Calculated properties

zinc-blende SrO; optB88-vdW (remark: doubtful); compression modulus 68 GPa [lab value: SrO (Fm-3m): bulk modulus 91 GPa (powder, high-pressure X-ray diffraction)]
NiZr2SbP (P63/mmc); MACE-MPA-0 (machine-learned potential); compression modulus 136 GPa
ScB3N4 (P-43m); SG4; compression modulus 275 GPa
Al2GaIn2As5 (I-4m2), constrained to the In2GaAl2Sb5 lattice; DFT (PBEsol); compression modulus 18 GPa
Ba3Bi2O7 (I4/mmm); MACE-MPA-0 (machine-learned potential); compression modulus 95 GPa
Nb2WMoO8 (Cmmm); DFT (r2SCAN); compression modulus 244 GPa
MoLa4SbSe2 (P2/m); SevenNet-l3i5 (machine-learned potential); compression modulus 49 GPa
Hg2MgSTe2 (P3m1); DFT (PBEsol); compression modulus 43 GPa
VSi (P213); hybrid DFT (HSE06); compression modulus 202 GPa